Computed values

Calculations on RbLuCuSe₃ (Cmcm) with r2SCAN+rVV10 yield an imaginary part of the dielectric constant due to interband transitions at 0.5 eV of 17, an imaginary part of the dielectric constant due to interband transitions at 0.75 eV of 6.2, an imaginary part of the dielectric constant due to interband transitions at 1 eV of 2.9, an imaginary part of the dielectric constant due to interband transitions at 1.25 eV of 1.4, an imaginary part of the dielectric constant due to interband transitions at 1.5 eV of 1.3 and an imaginary part of the dielectric constant due to interband transitions at 2 eV of 1.4.

Calculations on NaFeP2O7 (P21/c) with r2SCAN + spin-orbit coupling yield a magnetocrystalline anisotropy coefficient of 0.029 MJ/m³ and a magnetocrystalline anisotropy (MCA) of 0.024 meV per magnetic atom.

With r²SCAN, we obtain for AcSbF₈ (P2₁/m) a Sb–F nearest-neighbor distance of 1.86 Å and an Ac–F nearest-neighbor distance of 2.41 Å.

With r2SCAN+rVV10 shifted to the HSE06 gap, we obtain for K3GaSb2 (Ibam) a computed blueshift of the absorption onset from the bandgap of 0.17 eV, a direct absorption edge (α = 10 μm⁻¹) of 1.56 eV, a direct-transition absorption coefficient α(589 nm) of 15 per μm and an ideal PCE at 0.5 μm absorber thickness (direct transitions only) of 28.8 %.

Calculations on Pd₄Zn₃Al₂ (C2/m) with r²SCAN yield a modulus of elasticity in shear of 52.3 GPa, a modulus of elasticity of 141 GPa, a Poisson's ratio of 0.35, a crystal density of 8.84 g/cc, a K of 152 GPa and a Ranganathan–Ostoja-Starzewski anisotropy index of 1.7.

Calculations on SrMg₂GeSi (I4mm) with r²SCAN yield a number of electrons in occupied 4s states per Ge atom of 1.6, a centre of gravity of the occupied Ge 4s states with respect to the Fermi energy of -8.89 eV, a number of electrons in occupied 4p states per Ge atom of 4.1, a centre of gravity of the occupied Ge 4p states with respect to the Fermi energy of -2.66 eV, a number of electrons in occupied 3p states per Si atom of 4.0 and a centre of gravity of the occupied Si 3p states with respect to the Fermi energy of -2.66 eV.

Calculations on C₉H₁₂ClN₃O₃Zn (P1̄) with r2SCAN+rVV10 yield an electron effective mass of 3.80 m_e.

With r²SCAN, we obtain for Hf2Fe5SiB2 (P4/mbm) an ωp of 1.99 eV, a √⟨v_F²⟩ of 2.04 ×10⁵ m/s, a product of electrical resistivity ρ and carrier mean free path λ of 28.3 ×10⁻¹⁶ Ω m², a min. plasma freq. of 1.59 eV, a maximum Drude plasma frequency of 2.62 eV and a figure of merit ρλ along the optimal transport axis of 18.5 ×10⁻¹⁶ Ω m².

Calculations on Co₂Ni (C2/m) with r²SCAN yield a bulk modulus K of 225 GPa.

Calculations on C₅H₆OS (P2₁/c) with r2SCAN+rVV10 yield a formation energy per atom of -0.1 eV per atom.

With r²SCAN, we obtain for Y₆CoAs₂ (Imm2) a DOS at the Fermi level of 0.45 per eV per atom.

As measured, ThAs (Fm-3m) has a bulk modulus of 118 GPa (high-pressure X-ray diffraction). With r2SCAN+rVV10, we obtain for ThAs (Fm-3m) a modulus of elasticity in shear of 52.1 GPa, a modulus of elasticity of 135 GPa, a Poisson's ratio of 0.29, a crystal density of 9.48 g/cc, a K of 109 GPa and a Ranganathan–Ostoja-Starzewski anisotropy index of 2.8.

With HSE06, we obtain for YAg₂F₆ (C2/m) a computed VBM–CBM gap of 0.9 eV.

Calculations on AlW₄S₈ (F4̄3m) with r²SCAN yield a spontaneous magnetization of 0.050 T and a spin polarisation at the Fermi level of -96 %.

With r²SCAN, we obtain for Ni₂In₉ (P2/m) an energy width ΔE of the hyperbolic window of 0.00 eV and a mean interband ε″ (800–2500 nm) of 71.

Calculations on La₂Rh₄Sn₃Bi (P4̄m2) with r²SCAN yield a real part of the dielectric constant at a wavelength of 633 nm of -0.31 and an imaginary part of the relative permittivity at 633 nm of 12.

With r²SCAN, we obtain for MgRu₅Al₆ (Immm) a mean interband ε″ (800–2500 nm) of 24.

With r²SCAN, we obtain for Zr₂Rh₅ZnB₂ (P4/mbm) a mean Bader basin volume V_Bader of Zr of 12.4 Å^3, a mean Bader basin volume V_Bader of Rh of 16.4 Å^3, a mean Bader basin volume V_Bader of Zn of 11.9 Å^3 and a mean Bader basin volume V_Bader of B of 7.6 Å^3.

Calculations on HfPdIn (P6̄2c) with r²SCAN yield an imaginary part of the dielectric constant due to interband transitions at 0.5 eV of 36, an imaginary part of the dielectric constant due to interband transitions at 0.75 eV of 29, an imaginary part of the dielectric constant due to interband transitions at 1 eV of 29, an imaginary part of the dielectric constant due to interband transitions at 1.25 eV of 26, an imaginary part of the dielectric constant due to interband transitions at 1.5 eV of 29 and an imaginary part of the dielectric constant due to interband transitions at 2 eV of 24.

Calculations on V₇Mo (R3̄m) with r²SCAN yield a formation energy per atom of 0.0 eV per atom.

Calculations on CrFe₂Rh₂ (C2/c) with r²SCAN yield an ωp of 3.23 eV, a √⟨v_F²⟩ of 2.92 ×10⁵ m/s, a product of electrical resistivity ρ and carrier mean free path λ of 16.2 ×10⁻¹⁶ Ω m², a min. plasma freq. of 2.98 eV, a maximum Drude plasma frequency of 3.56 eV and a figure of merit ρλ along the optimal transport axis of 13.7 ×10⁻¹⁶ Ω m².

Calculations on Y₃Ir₇Ga₂ (R3̄m) with r²SCAN yield an imaginary part of the dielectric constant due to interband transitions at 3 eV of 13 and an imaginary part of the dielectric constant due to interband transitions at 5 eV of 7.5.

With r²SCAN, we obtain for Co3NiN (Pm-3m) a Co local moment of 1.61 Bohr magnetons, a Ni local moment of 0.78 Bohr magnetons and a N local moment of 0.14 Bohr magnetons.

With r²SCAN, we obtain for VCo8 (I4/mmm) a modulus of elasticity in shear of 109 GPa, a modulus of elasticity of 277 GPa, a Poisson's ratio of 0.27, a crystal density of 8.74 g/cc, a K of 198 GPa and a Ranganathan–Ostoja-Starzewski anisotropy index of 1.4.